DFT results

Calculations on CaHgPH (#186) with PBEsol+SOC yield a computed band gap of 0.69 eV. With HSE06, we obtain for Tl4Se5Te (#87) (P = 2 GPa) a computed band gap of 0.00 eV. With BEEF-vdW, we obtain for AgOF (#12) a computed band gap of 0.00 eV. Calculations on MgHg5Te6 (#156) (+1.5% strain along the [11-20] axis, no transverse cell relaxation) with M06-SX yield a computed band gap of 0.34 eV. With r²SCAN, we obtain for Nb3Pt4 (#139) a computed band gap of 0.00 eV. Calculations on PtCu5In4 (P3m1) (on the lattice of PtCu5Al4) with HSE06 yield a computed band gap of 0.00 eV. Calculations on C16H10ZnN4O2 (#2) (P = 3 GPa) with DD-RSH-CAM yield a computed band gap of 4.26 eV. With HISS, we obtain for C6H12N2S4 (#2) (P = 4 GPa) a computed band gap of 1.09 eV. Calculations on MoZrSeTe3 (#156) (shear strain of +0.75% between the [11-20] and [0001] directions) with HSE06 yield a computed band gap of 0.00 eV. Calculations on MoRh (P4/mmm) (-2.4% biaxial strain in the (001) plane, other dimensions held) with HSE06 yield a computed band gap of 0.00 eV. Measurements on unstrained MoRh (phase not stated) find a band gap of 0 eV (a metal, no gap). Calculations on Mg2GeTe4 (I-42m) with evGW0@PBEsol yield a computed band gap of 2.14 eV. With EV93, we obtain for Li2C2N2SeS (P1) (P1 order with 67% unlike pairs) a computed band gap of 4.46 eV. Calculations on Ca3V2O7 (#139) (cell parameters taken from Sr3V2O7) with HSE06 yield a computed band gap of 0.00 eV. Calculations on Sc4FeZn (P4/mmm) with GGA-PBEsol yield a computed band gap of 0.00 eV. With optB88-vdW, we obtain for AgCuHgSnTe4 (I-4) (+1.5% uniaxial strain along [100]) a computed band gap of 0.00 eV. With TPSS, we obtain for cubic PdSe2 (P = 2 GPa) a computed band gap of 0.00 eV. Experiment gives PdSe2 (layered pentagonal, Pbca) at ambient pressure a band gap of 0.5 eV (optical transmission and reflection). With WC, we obtain for CdSe (#225) (ε_[001] = -0.75%, uniaxial) a computed band gap of 0.00 eV. Experiment gives unstrained CdSe (P63mc) a band gap of 1.7 eV (300 K). Calculations on Co2Cu5Ni5 (C2/m) (-0.75% biaxial strain in the (001) plane) with HSE06 yield a computed band gap of 0.00 eV. Calculations on C2H8MgN2O4Se2 (#14) (P = 8 GPa) with vdW-DF3-opt2 yield a computed band gap of 3.33 eV. With HSE06, we obtain for Co4AsP3Se4 (#8) (cell parameters taken from Co4AsP3S4) (remark: doubtful) a computed band gap of 0.59 eV. With DD-r²SCANH, we obtain for PbB2ZrO6 (#148) (P = 12 GPa) a computed band gap of 5.95 eV. With DSH, we obtain for Ag3InP2O8 (#12) (biaxially strained by +1.5% in the (001) plane) a computed band gap of 4.30 eV. With HSEsol, we obtain for In3GaSb4 (#121) a computed band gap of 0.22 eV. With HSE06, we obtain for WC-type TaC a computed band gap of 0.00 eV. With PBE0, we obtain for CuBiO2 (#11) (remark: doubtful: the step to a band edge, which was taken from another method's bands, may not hold here) a computed band gap of 2.47 eV. With HSE06, we obtain for Ba3GeTe4 (P4/mmm) a computed band gap of 1.60 eV. Calculations on Sc2Se2Te (Immm) (-0.5% biaxial strain in the (001) plane) with r²SCAN0 yield a computed band gap of 2.28 eV. Calculations on C15H30InN3O3S3 (#2) (P = 1.5 GPa) with HSE06+D3 (remark: doubtful: the cell isn't fully relaxed) yield a computed band gap of 4.96 eV. With HSE06, we obtain for In4Ga3AlAs8 (#115) (ε_[110] = -1.5%, uniaxial) a computed band gap of 0.85 eV. Calculations on Si2CSn (#25) (P = 4.5 GPa) with SCAN yield a computed band gap of 0.00 eV. With revTPSS, we obtain for CoAsS (#31) (initialized as orthorhombic Pmn2_1) a computed band gap of 0.00 eV. When CoAsS (cobaltite, Pca21) is measured, the band gap is 0.6 eV (298 K). With HISS, we obtain for C6H12N2O8 (P-1) (at 2 GPa) a computed band gap of 6.55 eV.